Computed values

| Crystal | Space group | System | expt. | Functional | Remark | Result |
|---|---|---|---|---|---|---|
| NaCoO$_2$ | Pna2$_1$, #33 | - | - | r2SCAN+U | - | density 3.56 g/cm3 |
| K2AgAlSbAs | C2/m | - | - | r2SCAN | - | mean atomic volume 27.7 Å3/atom |
| MnGeO$_3$ ilmenite | - | - | - | HSE06 with independent particles | - | Abbe number ν$_d$ calculated with HSE06 bands 43.6; electronic dielectric constant ε$_∞$ (HSE06, IPA) 3.60; α at 193 nm based on the HSE06 electronic structure 20.68 per μm |
| Ta3WOs | I4mm | spin-orbit: if heavy | - | the Boltzmann equation for a metal (on r2SCAN's electron-phonon coupling, with PBEsol's spin-orbit correction) | - | r2SCAN electron-phonon resistivity at 300 K, SOC-corrected where applicable 7.46 μΩ cm; phonon-limited resistivity along the most conductive direction at 300 K 6.06 μΩ cm; electrical resistivity anisotropy ratio (max/min) 2.29; electron MFP at 300 K (r²SCAN, incl. SOC correction if any) 28.7 nm; r2SCAN Drude scattering time τ of electrons at 300 K, including any SOC correction 35.1 fs; r2SCAN square-wire resistivity ρ (w = 8 nm, T = 300 K, any SOC correction included) 28.4 μΩ cm |
| half-Heusler FeZrTe | - | - | - | HSE06 | - | calculated smallest direct gap 2.54 eV; calculated band gap including spin-orbit coupling 1.77 eV |
| In$_4$Ge(PF$_6$)$_4$Cl$_2$ | C2, #5 | - | - | HSE06 | - | calculated smallest direct gap 5.20 eV |
| CuBe$_4$CoO$_6$ | P$\bar{3}$m1, #164 | - | - | r2SCAN+U | - | mean atomic volume 7.8 Å3/atom |
| CrB$_2$ | P6$_3$/mmc, #194 | (11$\bar{2}$2) face, no spin | - | r2SCAN | - | E$_{surf}$ 2.86 J m-2 |
| stishovite (SiO$_2$) | - | temperature: 300 | thermal conductivity = 80 W/(m K) (single crystal, 295 K, time-domain thermoreflectance) | r2SCAN | - | highest principal lattice thermal conductivity (LTC) at 300 K from an r2SCAN phonon BTE calculation 119.31 W/(m·K); κ$_L$ (avg., isotopically pure, 300 K, r2SCAN-BTE) 85.66 W/(m·K); four-phonon contribution to the total scattering rate of heat-carrying phonons at 300 K (BTE, r2SCAN) 2.2 %; r2SCAN BTE mean free path Λ$_{50}$ at 50% thermal conductivity accumulation at 300 K 48.9 nm; lattice contribution to the thermal conductivity along a at 300 K (Boltzmann transport, r2SCAN functional) 66.09 W/(m·K); lattice thermal cond. κ$_{latt}$ ∥ b (T = 300 K, r2SCAN, Boltzmann eq.) 66.09 W/(m·K) |
| Mo4Ge3Si | R3 | - | - | r2SCAN | - | line resistivity at 8 nm linewidth and 300 K (square cross-section, r2SCAN) 104.9 μΩ cm |
| PdGe$_2$O$_6$ | Pbcn, #60 | - | - | HSE06 | - | calculated smallest direct gap 2.82 eV; calculated band gap including spin-orbit coupling 2.74 eV; density 6.76 g/cm3; formation energy with respect to competing phases 96 meV atom⁻¹ |
| Ti$_5$O$_9$(SO$_4$) | P$\bar{1}$, #2 | - | - | HSE06 | - | calculated band-gap energy 4.29 eV |
| Sr$_4$Re$_6$O$_{19}$ | I23, #197 | - | - | r2SCAN | - | incompressibility 127 GPa |
| Pr8Ni4O17 | C2 | - | - | r2SCAN | - | heat of formation -2.81 eV/atom |
| Al$_2$Si$_7$C$_7$N$_2$ | P3m1, #156 | - | - | HSE06 with spin-orbit coupling where it matters, at 300 K | - | n-type DOS effective mass m$_d$* at the HSE06 level 1.12 m₀ |
| rock-salt ScS | Fm$\bar{3}$m, #225 | - | superconducting temperature = 4.8 K (by specific heat, on a polycrystal) | isotropic Eliashberg theory in PBEsol | - | T$_c$ (isotropic Migdal–Eliashberg) 5.7 K |
| Mg3PN | Pm-3m | - | - | r2SCAN | - | heat of formation -0.89 eV/atom |
| Hf$_2$ZrN$_4$ | Cmcm, #63 | - | - | r2SCAN | - | shear modulus 139 GPa; E-modulus 351 GPa |
| YAl(BO$_3$)$_2$ | R$\bar{3}$, #148 | - | - | DD-r2SCANH with spin-orbit coupling | - | DD-r²SCANH E$_g$(min. direct) − E$_g$(fundamental) 0.11 eV |
| Na$_2$LiMgB$_6$C$_6$ | R3, #146 | - | - | r2SCAN with the coupling to phonons | - | r2SCAN Sommerfeld coefficient 12.75 mJ/(mol K²) |
| BaLaNb$_2$O$_3$N$_3$ | Pmc2$_1$, #26 | - | - | HSE06 | - | calculated smallest direct gap 2.56 eV; calculated band gap including spin-orbit coupling 2.53 eV; density 6.70 g/cm3; formation energy with respect to competing phases 7 meV atom⁻¹ |
| ZnGa$_2$GeN$_4$ | I$\bar{4}$2m, #121 | temperature: 300 | - | Boltzmann equation in the hybrid HSE06 | - | average lattice thermal conductivity at 300 K from the Boltzmann transport equation (HSE06) 87.69 W/(m·K); phonon thermal conductivity κ$_{ph}$ at 300 K in the direction of poorest heat conduction, calculated with HSE06 87.0 W/(m·K); max-to-min anisotropy ratio of the phonon thermal conductivity at 300 K from HSE06 BTE calculations 1.04; average fractional linewidth Γ/ω at T = 300 K from the HSE06 phonon BTE 0.39 %; wave-like tunneling fraction of κ$_L$ at 300 K from the Boltzmann transport equation with HSE06 0.21 % |
| Mg$_3$H$_4$O | P$\bar{3}$m1, #164 | - | - | HSE06 | - | calculated smallest direct gap 5.92 eV |
| BiAl₂S₄ | P4/nnc, tetragonal | - | - | r2SCAN | without LO-TO splitting | highest Γ-point phonon frequency 528 1/cm |
| BaSr2PbTe4 | Cmmm | - | - | r2SCAN | - | mean atomic volume 38.6 Å3/atom |
| Mg$_6$Cd$_2$SeS$_7$ | P3m1, #156 | - | - | r2SCAN | - | total magnetic moment per atom 0.00 Bohr magnetons per atom |
| Rh$_2$GeSiTe$_2$ | P2$_1$, #4 | - | - | HSEsol | - | heat of formation -0.73 eV/atom |
| Y$_2$Mo$_3$O$_{12}$ | P$\bar{1}$, #2 | - | - | r2SCAN | - | incompressibility 69 GPa |
| β-CuCl | - | - | CuCl (F-43m): highest zone-centre phonon = 166 cm⁻¹ (4.2 K, inelastic neutron scattering) | r2SCAN | without LO-TO splitting | highest Γ-point phonon frequency 265 1/cm |
| ScInSb$_2$B$_3$N$_3$Te$_6$ | P3, #143 | - | - | HSE06 | - | calculated band-gap energy 0.68 eV |
| Ge$_2$SiH$_2$SeCl$_2$ | P2$_1$/c, #14 | - | - | r2SCAN with independent particles and HSE06's gap, at long wavelengths | - | long-wavelength birefringence in the independent-particle approximation 0.372; static refractive index in the independent-particle approximation 2.19 |
| rhombohedral WS$_2$ | - | - | - | r2SCAN+D4 | - | energy of exfoliation 20.3 meV Å⁻² |